Simulation summary

## Ag₂GeS₃ in Cmc2₁, no. 36
HSE06@PBE results
computed minimum vertical band gap: 1.680 eV
experiment: smallest direct gap = 2.13 eV (powder, UV-vis diffuse reflectance)

## MoSeTe in C2/m, no. 12, ultrathin sheet, 2 layers
HSE06@PBE results
computed minimum vertical band gap: 1.494 eV

## hexagonal diamond Si(112̄0) surface, 11.5 Å film, hydrogen-capped
PBE0@PBE results
computed minimum vertical band gap: 2.660 eV
experiment: bulk Si (phase not stated): smallest direct gap = 3.4 eV (4 K)

## B1 MgO(110) surface, 15.0 Å film
PBE results
computed minimum vertical band gap: 2.123 eV
experiment: bulk MgO (Fm-3m): band gap = 8.0 eV (probably optical gap)

## beta-GaAlO3 in C2/m, (100) surface, 11.8 Å film
WC results
computed minimum vertical band gap: 2.848 eV
experiment: GaAlO3 (alloy, R-3c): band gap = 6.45 eV (film, XPS energy-loss onset)

## Sr₂PdO₃(010) surface in Immm, no. 71, 6.0 Å film
HSE06 results
computed minimum vertical band gap: 0.459 eV

## GeSc₂Se₂Te₂(100) surface in Imm2, no. 44, 5.6 Å film
HSE06 results
computed minimum vertical band gap: 1.721 eV

## ordered Ga₀.₅Al₀.₅N in P4/mmm, no. 123
PBE0@PBE results
computed minimum vertical band gap: 4.158 eV

## SbVC₂ in R3m, no. 160, ultrathin sheet, 2 layers
PBE+D3(BJ) results
computed minimum vertical band gap: 1.034 eV

## 6H-PbI2 in P3m1, sheet, 3 layers
HSE06@PBE results
computed minimum vertical band gap: 2.961 eV
experiment: PbI2 (R-3m): band gap = 2.8 eV (film, 2 layers, scanning tunnelling spectroscopy)

## NaInSe₂ in R3̄m, no. 166
PBEsol results
computed minimum vertical band gap: 1.244 eV

## GaS in P6̄m2, no. 187, ultrathin sheet, 1 layer
PBE+D4 results
computed minimum vertical band gap: 2.674 eV
experiment: bulk GaS (hexagonal, P63/mmc): smallest direct gap = 3.05 eV